Formula & Space group & Case & experimental value & Theory & Remark & Result \\
\hline
Cu2SnS3 & Cc & - & volume 20.11 Å³/atom (diffraction) & HSE06 & - & mean atomic volume 20.4 Å³ per atom \\
chalcopyrite silver aluminium sulfide & - & - & a = 5.69, c = 10.24 Å (experiment) & r2SCAN+D4 & - & a 5.709 Å; c 10.293 Å \\
GdAgGe & P-62m & - & - & LAK & - & μ_spin(Gd) 7.11 μ_B \\
ZrPd & Cmcm & - & - & r2SCANh & - & mean atomic volume 18.9 Å³ per atom \\
LBO (lithium triborate) & - & - & formation enthalpy -1113.7 kcal/mol for Li2B6O10 (polycrystal, 298 K, solution calorimetry) & LDA & - & ΔHf -2.72 eV per atom \\
mullite-type AlBO4Pb & - & - & - & PBE0 & - & theoretical minimum vertical gap between the valence and conduction bands 4.98 eV \\
EuMnO3 & Pnma & - & volume 11.67 Å³/atom (diffraction) & PBEsol & - & mean atomic volume 10.8 Å³ per atom \\
indium & I4/mmm & - & bulk modulus 41.1 GPa (tetragonal, 298 K) & vdW-DF2 & - & bulk modulus B 20 GPa \\
silver tantalate & R3c & - & volume 12.10 Å³/atom (diffraction) & LDA & - & mean atomic volume 11.6 Å³ per atom \\
TmZn & Pm-3m & - & volume 21.70 Å³/atom (diffraction) & revTPSS & - & mean atomic volume 20.8 Å³ per atom \\
TiFe & Pm-3m & - & a = 2.978 Å (B2 (CsCl type), composition approximately 50 at.% Fe) & PBE+D3 & - & a 2.919 Å \\
ZnAs2 & P21/c & - & band gap 0.92 eV & rev-vdW-DF2 & - & theoretical electronic band gap 0.21 eV \\
rutile zinc fluoride & - & - & - & r²SCAN & the highest polar mode's & zone-centre transverse optical phonon frequency 388 cm⁻¹ \\
half-Heusler BiLaPd & - & - & - & HSEsol & - & single-crystal elastic constant C33 149 GPa; single-crystal elastic constant C44 35.0 GPa; single-crystal elastic constant C66 35.0 GPa \\
wolframite-type magnesium tungstate & P2/c & - & bulk modulus 144 GPa (single crystal, high-pressure single-crystal diffraction of Macavei and Schulz) & LAK, under hydrostatic pressure & - & bulk modulus B 151 GPa \\
Heusler Ru2MnSi & Fm-3m & - & a = 5.887 Å (L21, 298 K) & r²SCAN & - & a 5.890 Å \\
Ba4Ga4SnSe12 & P-421c & - & a = 13.607, c = 6.51 Å (153 K, diffraction) & PBE+D3 & - & a 13.651 Å; c 6.446 Å \\
thenardite (sodium sulphate) & - & - & refractive index 1.485 (at 589 nm), size of the birefringence 0.013 (thenardite) & HSE06 & of the electrons alone, at long wavelengths & RI 1.46; double refraction 0.0147 \\
Fe2LuO4 & R-3m & - & - & r2SCANh & - & ΔHf -2.46 eV per atom \\
N8Si5Sr2 & Pmn2_1 & r²SCAN-relaxed geometry & band gap 4.68 eV (orthorhombic, powder, diffuse reflection spectroscopy) & G0W0 from HSE06 & - & theoretical electronic band gap 5.41 eV \\
sigma-AlTa2 & - & - & a = 9.828, c = 5.232 Å (Nb2Al type) & LDA & - & a 9.775 Å; c 5.117 Å \\
rock-salt MgS & Fm-3m & - & - & B3LYP & - & single-crystal elastic constant C33 131 GPa; single-crystal elastic constant C44 59.2 GPa; single-crystal elastic constant C66 59.2 GPa \\
3C-gallium phosphide & - & - & static permittivity 11.1 (zincblende, 300 K) & PBEsol & - & static εr 12.6 \\
wakefieldite (cerium vanadate) & - & - & - & r2SCAN+rVV10 & - & μ_spin(Ce) 0.84 μ_B \\